sodium silver titanium fluoride (NaAg2TiF7) [Cm] by HSE06 hybrid DFT => calculated band gap Eg 3.81 eV
Sn2SiGe2 [Imm2] by r2SCAN meta-GGA => calculated band gap Eg 0.00 eV
InGa3AlAs2Sb3 [Cm] by CAM-B3LYP => calculated band gap Eg 3.36 eV
yttrium lutetium oxide (YLuO4) [C2/m] by PBEsol0+SOC => calculated band gap Eg 6.51 eV
PbBe4SSe4 [I-4m2] by r2SCAN meta-GGA => calculated band gap Eg 0.74 eV
BaSr [Cmmm] by WC => calculated band gap Eg 0.00 eV
Al5AsSb4 [R3m] by HSE06 hybrid DFT => calculated band gap Eg 1.06 eV
rubidium yttrium scandium selenide (Rb2YScSe4) [P2/m], +2.4% uniaxial strain along [001] by GW (G₀W₀@PBEsol) => calculated band gap Eg 2.97 eV
Ti3Mo3Si4 [Amm2] by HSE06 hybrid DFT => calculated band gap Eg 0.00 eV
KNa5H4F2 [Cm] by GW (G₀W₀@r2SCAN) => calculated band gap Eg 6.56 eV
LaPbSbO6 [P312], -1% biaxial strain in the (11-20) plane by HSE06 hybrid DFT => calculated band gap Eg 3.72 eV
2H-SiC [P63mc] by AM05 => calculated band gap Eg 2.14 eV [experimental value: band gap 3.2 eV (2H)]
scandium copper aluminum oxide (ScCu3Al2O6) [P-3m1] by HISS => calculated band gap Eg 4.05 eV
zircon-type gadolinium arsenate, +3.38% shear strain between [110] and [001] by r2SCAN meta-GGA => calculated band gap Eg 4.72 eV
Ge4PbC3 [P3m1], on the lattice of Ge4SnC3 by HSE06 hybrid DFT => calculated band gap Eg 0.00 eV
strontium nickel germanide (SrNiGe2) [R-3m] by HSE06 hybrid DFT => calculated band gap Eg 0.00 eV
Heusler YPd2Sn by DFT (PBEsol) => calculated band gap Eg 0.00 eV [experimental value: band gap 0 eV (a metal, no gap)]
infinite-layer LaNiO2 by WC => calculated band gap Eg 0.00 eV
Pb2SnS3 [Imm2] by r2SCAN meta-GGA => calculated band gap Eg 0.36 eV
In4PBiSb2 [R3m] by rSCAN => calculated band gap Eg 0.00 eV
magnesium mercury zinc sulfide (MgHgZn2S4) [R3m], +2.4% biaxial strain in the (0001) plane, other dimensions held by DD-RSH-CAM => calculated band gap Eg 2.37 eV
In6TeS5 [Cm] by evGW@r2SCAN => calculated band gap Eg 1.87 eV
Ge2Si [I-4m2] by DFT (PBEsol) => calculated band gap Eg 0.41 eV
Zr-Rh-Pd-Cu compound ZrRhPdCu [Pmmm] by DFT (PBEsol) => calculated band gap Eg 0.00 eV
Ca-Ni-Cd compound CaNi2Cd [R-3m] by TM => calculated band gap Eg 0.00 eV
orthorhombic ZnGeN2 [Pna21], +2.25% biaxial strain in the (001) plane by B3PW91 => calculated band gap Eg 3.34 eV [experimental value: unstrained ZnGeN2 (Pna21): band gap 3.2 eV]
Ba5TeSe4 [Immm] by HSE06 hybrid DFT => calculated band gap Eg 2.59 eV
gallium aluminum arsenide (GaAl3As4) [P-4m2] by revTPSS => calculated band gap Eg 1.44 eV [experimental value: Ga0.25Al0.75As (alloy, F-43m): band gap 2.0 eV (300 K, indirect, Schottky barrier photoresponse)]
calcium yttrium tin nitride (CaY2SnN) [P4/mmm] by DFT (PBEsol) => calculated band gap Eg 0.00 eV
Ir-Al compound Ir3Al5 [P2/m] by DFT (PBEsol) => calculated band gap Eg 0.00 eV
L12 VPd3, +2.4% biaxial strain in the (111) plane, other dimensions held by PBEsol+DMFT (remark: not the ground state) => calculated band gap Eg 0.00 eV
BeCd2Zn3Te6 [P3m1] by rVV10 => calculated band gap Eg 0.51 eV